When FeCoNi6 [P4/mmm, tetragonal] is calculated with DFT (PBEsol), the magnetization M is 1.05 μB per atom. We ran DFT (PBEsol) on Mn2Al2PbSi [P4mm, tetragonal] (spins ferromagnetic) and found that its magnetization M is 0.51 μB per atom. When MnCoPt3Ni3 [P-4m2, tetragonal] is calculated with DFT (r2SCAN), the magnetization M is 0.18 μB per atom. We ran WC on Fe2PtNi [Pmmm, orthorhombic] (-1.6% biaxial strain in the (010) plane) and found that its magnetization M is 1.56 μB per atom. When Ni3Fe [R-3m] is calculated with DFT (PBEsol), the magnetization M is 1.07 μB per atom. Experiment gives Ni3Fe (Pm-3m) a saturation moment per atom of 1.183 μB (magnetic induction). We ran DFT (PBE) on CrMn2Te3 [C2/m] and found that its magnetization M is 0.12 μB per atom. We ran DFT (PBEsol) on rhombohedral FeF3 (remark: not the ground state) and found that its magnetization M is 1.25 μB per atom. We ran DFT (PBE) on VNbO4 [P21/c, monoclinic] and found that its magnetization M is 0.33 μB per atom. When LuMn2Sb2 [P-3m1, trigonal] is calculated with DFT (PBEsol), the magnetization M is 0.00 μB per atom. We ran PBE+U on Sr3BiNiO6 [C2/c, monoclinic] and found that its magnetization M is 0.09 μB per atom. We ran DFT (LDA) on CoRhAl2 [P4/mmm, tetragonal] and found that its magnetization M is 0.01 μB per atom. We ran DFT (PBEsol) on Co2Cu3Al2 [R3m, rhombohedral] (-1% biaxial strain in the (0001) plane) and found that its magnetization M is 0.37 μB per atom.